Bulk modulus: theory against experiment

skutterudite YOs4P12. Calculations give 188 GPa with r2SCAN meta-GGA and 196.5 GPa with MACE-MPA-0 (machine-learned potential). Measurements give 189 GPa (synchrotron powder XRD in diamond anvil cell to 10 GPa).

skutterudite RhSb3. Calculations give 102 GPa with HSE06 hybrid DFT, 97.4 GPa with r2SCAN meta-GGA and 100.3 GPa with GGA-PBEsol. Measurements give 95 GPa (skutterudite).

UB12 (Fm-3m). Calculations give 234 GPa with r2SCAN meta-GGA and 234 GPa with r2SCAN+rVV10. In the lab it is 249 GPa.

c-Zr3N4 (I-43d). Calculations give 194 GPa with r2SCAN meta-GGA, 190 GPa with GGA-PBE and 245.5 GPa with GGA-PBEsol. In the lab it is 213 GPa (equation of state), 217 GPa (give or take 20, corrected for porosity, by picosecond laser ultrasonics, on a porous, oxygen-bearing polycrystal), 219 GPa (cubic (c-Zr3N4)) and 224 GPa (cubic).

orthorhombic CsPbBr3. Calculations give 18 GPa with PBE0, 17.1 GPa with GGA-PBE and 19 GPa with r2SCAN+rVV10. Measurements give 15.5 GPa.

semi-Heusler MnCuSb. Calculations give 84 GPa with r2SCAN meta-GGA. In the lab it is 58.2 GPa (powder, synchrotron XRD in a diamond anvil cell).

rock-salt MnO. Calculations give 161 GPa with r2SCAN+U and 165 GPa with r2SCAN meta-GGA. In the lab it is 162 GPa (manganosite, powder, isothermal, static compression), 149 GPa (manganosite, single crystal, 298 K, adiabatic) and 151.6 GPa (rock salt, 280 K, adiabatic, pulse ultrasonics).

Tl (P63/mmc). Calculations give 35.9 GPa with GGA-PBEsol, 32.6 GPa with PBE0 and 27.13 GPa with GGA-PBE. Measurements give 36.4 GPa (isothermal), 35.9 GPa (300 K), 36.6 GPa (piston-cylinder compression) and 37.53 GPa (isothermal).

rhombohedral Sm. Calculations give 33 GPa with r2SCAN meta-GGA. In the lab it is 37.8 GPa (trigonal).

YbB6 (Pm-3m). Calculations give 161 GPa with r2SCAN meta-GGA. In the lab it is 166 GPa (single crystal, 200 K, ultrasonic).

matlockite-type BaBrF (P4/nmm). Calculations give 45 GPa with r2SCAN+rVV10, 43 GPa with GGA-PBEsol and 41 GPa with r2SCAN meta-GGA. In the lab it is 42 GPa (powder, high-pressure X-ray diffraction).

MgAl2O4 spinel (Fd-3m). Calculations give 202 GPa with PBE0, 181 GPa with GGA-PBE and 190.4 GPa with GGA-PBEsol. In the lab it is 197.9 GPa (cubic), 196.9 GPa (spinel, single crystal, 298 K, adiabatic), 194 GPa (spinel, K' fixed at 4, high-pressure X-ray diffraction) and 195 GPa (spinel, isothermal).